Simulation summary

formula	space group	system	functional	remark	result	observed
Ag6InSn	P4/mmm	-1% biaxial strain in the (100) plane	LDA (VWN)	-	average DOS within approximately ±0.2 eV of the Fermi level 0.291 states/eV per atom	-
TaCoW2	F-43m, #216	ε_biax = +3% in the (001) plane	LDA	not the ground state	average DOS within approximately ±0.2 eV of the Fermi level 0.995 states/eV per atom; Fermi-surface average of v_F 2.585 10⁵ m/s; degree of spin polarisation around E_F -3.29 %; maximum site-projected spin moment 1.011 Bohr magnetons	-
WVSe3Te	P3m1, #156	-	PBEsol	-	average DOS within approximately ±0.2 eV of the Fermi level 0.301 states/eV per atom; degree of spin polarisation around E_F -46.02 %; maximum site-projected spin moment 1.160 Bohr magnetons	-
PtPdNi2Si2	P3m1, #156	-	PBE	-	average DOS within approximately ±0.2 eV of the Fermi level 0.449 states/eV per atom	-
GeSb2Se2Te2	R-3m, #166	at 2 gigapascals	PBE	-	average DOS within approximately ±0.2 eV of the Fermi level 0.449 states/eV per atom	-
MnGa2PbO6	P-6m2, #187	-	PBE	-	average DOS within approximately ±0.2 eV of the Fermi level 0.138 states/eV per atom; degree of spin polarisation around E_F 10.14 %; maximum site-projected spin moment 3.119 Bohr magnetons	-
Si3C	R3m, #160	uniaxial strain ∥ [0001]: -2%	LDA (VWN)	-	average DOS within approximately ±0.2 eV of the Fermi level 0.209 states/eV per atom; Fermi-surface average of v_F 7.509 10⁵ m/s	-
InGaO2	P-6m2	-	PBE+D4	doubtful	average DOS within approximately ±0.2 eV of the Fermi level 0.118 states/eV per atom	-
WReS3Te	P3m1, #156	-	vdW-DF2	-	average DOS within approximately ±0.2 eV of the Fermi level 0.440 states/eV per atom; maximum site-projected spin moment 0.000 Bohr magnetons	-
Ti2MoN3	P-3m1, #164	-	TPSS	-	average DOS within approximately ±0.2 eV of the Fermi level 0.494 states/eV per atom	-
PbGe3	P3m1, #156	same cell size and shape as SnGe3	PBEsol	-	average DOS within approximately ±0.2 eV of the Fermi level 0.145 states/eV per atom	-
V4CN3	Cmmm	on the lattice of Nb4CN3	BLYP	-	average DOS within approximately ±0.2 eV of the Fermi level 0.981 states/eV per atom	-
bismuth vanadium tetraoxide	Cmmm, #65	same cell size and shape as InVO4	LDA	doubtful	average DOS within approximately ±0.2 eV of the Fermi level 0.120 states/eV per atom	-
SbTe3	R3m, #160	-	PBEsol	-	average DOS within approximately ±0.2 eV of the Fermi level 0.619 states/eV per atom; Fermi-surface average of v_F 7.851 10⁵ m/s	-
SnReSe4	P-3m1	-	rev-vdW-DF2	-	average DOS within approximately ±0.2 eV of the Fermi level 0.467 states/eV per atom; degree of spin polarisation around E_F 50.74 %; maximum site-projected spin moment 0.870 Bohr magnetons	-
B1 chromium(III) nitride	-	-	PBEsol	not the ground state	average DOS within approximately ±0.2 eV of the Fermi level 1.169 states/eV per atom; Fermi-surface average of v_F 2.487 10⁵ m/s; maximum site-projected spin moment 1.849 Bohr magnetons	ordered moment 2.4 μB (for Cr, in the orthorhombic phase below the Néel point, by neutron diffraction)